Simulation summary

| crystal | symmetry | system | experimental value | theory | remark | result |
|---|---|---|---|---|---|---|
| Mg4Pt2GaSn | P-6m2 | +1% uniaxial strain along [1-100] | - | r2SCAN-L | - | mean density of states in a window of roughly ±0.2 eV centred on E_F 0.179 states/eV per atom |
| Fe2C | I4/mcm | at 12 GPa | - | PBEsol+SOC | - | calculated band-gap energy 0.00 eV |
| Cd3HgS2Se2 | R3m | +1.6% biaxial strain in the (11-20) plane, other dimensions held | - | PBEsol | doubtful: the gap is so narrow that the bands may be crossed or inverted | calculated smallest valence-to-conduction band gap at the same k-point 0.065 eV |
| In5SiS4 | I4/m | - | - | PET-OMAD-S (machine-learned potential) | without LO-TO splitting | highest Γ-point phonon frequency 268 cm-1 |
| Bi2OS2 | P4/nmm | -0.75% biaxial strain in the (001) plane | Bi2OS2 (P4/nmm): optical gap 0.99 eV (from a Tauc plot that assumes a direct transition, at an unstated temperature, by diffuse reflectance, on a powder) | DD-PBE0 | - | calculated band-gap energy 1.19 eV |
| VCu3 | P4/mmm | - | - | r²SCAN | - | mean atomic volume 11.9 Å³/atom |
| YSn2N3 | I4/mmm | - | - | PET-OMAD-S (machine-learned potential) | - | C44 53.00 GPa; Poisson's ratio (Voigt–Reuss–Hill average) 0.291; polycrystalline longitudinal elastic wave velocity v_l 5.593 km s⁻¹; transverse elastic wave velocity in the polycrystal 3.035 km s⁻¹; Debye temperature derived from elastic moduli 417.2 K |
| NbMoPt6 | P4/mmm | -1.5% biaxial strain in the (001) plane | - | MN15-L | - | mean density of states in a window of roughly ±0.2 eV centred on E_F 0.641 states/eV per atom; near-E_F spin polarization 81.79 %; maximum atom-resolved spin moment 2.271 μ_B |
| ordered Ga0.25Al0.75As | R3m | -3% biaxial strain in the (0001) plane | - | CHGNet 0.3.0 (machine-learned potential) | - | strain energy 6.105 meV atom⁻¹; average in-plane stress (tensile positive) -1.286 GPa |
| Mn4FeAl5 | P4/mmm | - | - | PBEsol | - | lattice parameter a 2.794 Å; c-axis lattice parameter 15.89 Å; calculated density 5.495 g/cm³; average nearest-neighbour interatomic distance 2.519 Å |
| NaAl2TaO6 | R-3 | - | - | PBEsol | - | mean atomic volume 11.0 Å³/atom |
| C8H16N2O8S2 | P-1 | -0.5% uniaxial strain along [001] | - | HSE06+BSE | - | binding energy E_b of the lowest-energy direct exciton 2.915 eV |
| CaPb4Te2Se3 | Cm | - | - | PBEsol | - | heat of formation -0.73 eV atom⁻¹ |
| SnF2O3S2 | P3121 | - | - | r2SCAN+D3(BJ) | - | mean atomic volume 15.2 Å³/atom |
| NbW | Amm2 | -1.6% uniaxial strain along [001] | - | MACE-MPA-0 (machine-learned potential) | - | strain energy 2.527 meV atom⁻¹; uniaxial tensile stress (negative in compression) -2.932 GPa |
| Sc2CuGeO5 | P3m1 | - | - | r2SCAN+rVV10 | - | calculated density 4.762 g/cm³; average nearest-neighbour interatomic distance 2.101 Å; lattice parameter a 3.207 Å; c-axis lattice parameter 11.98 Å; avg. NN distance at the Cu site (6 neighbors) 2.208 Å |
| A15 Mo3Ge | - | at 1.5 GPa | - | r²SCAN | - | mean atomic volume 15.0 Å³/atom |
| Si5S6 | C2/m | +0.8% uniaxial strain along [100] | - | PET-OMAD-S (machine-learned potential) | - | strain energy 0.258 meV atom⁻¹; uniaxial tensile stress (negative in compression) 0.627 GPa |
| C10H6I2N2O4 | P-1 | - | - | mBEEF | - | harmonic mean of the directional hole effective masses 3.955 m_0 |
| MgTiRh4Zn2 | P4/mmm | P4/mmm order with 33% unlike pairs | - | r2SCAN+SOC | doubtful: it includes the strain energy of another functional's geometry | relative energy taking the P4/mmm atomic ordering with 100% unlike-species pairs as zero 9.533 meV atom⁻¹ |
| NbIr2Fe | Cmcm | - | - | PBEsol | - | mean atomic volume 13.8 Å³/atom |
| Rb2AgLaCl6 | Fm-3m | -0.75% biaxial strain in the (110) plane | - | PET-MAD-S 1.6 (machine-learned potential) | - | mean atomic volume 32.3 Å³/atom |
| YSc2S3 | P-3m1 | - | - | HSE06 | doubtful: it includes the strain energy of another functional's geometry | heat of formation -2.05 eV atom⁻¹ |
| CuAuLi8 | I41/a | +1% biaxial strain in the (001) plane | - | r²SCAN | - | lattice parameter a 8.889 Å; c-axis lattice parameter 8.151 Å; calculated density 3.259 g/cm³; average nearest-neighbour interatomic distance 2.740 Å; shortest Au nearest-neighbour distance 2.795 Å; longest center-to-vertex distance in the Au coordination polyhedron 2.807 Å |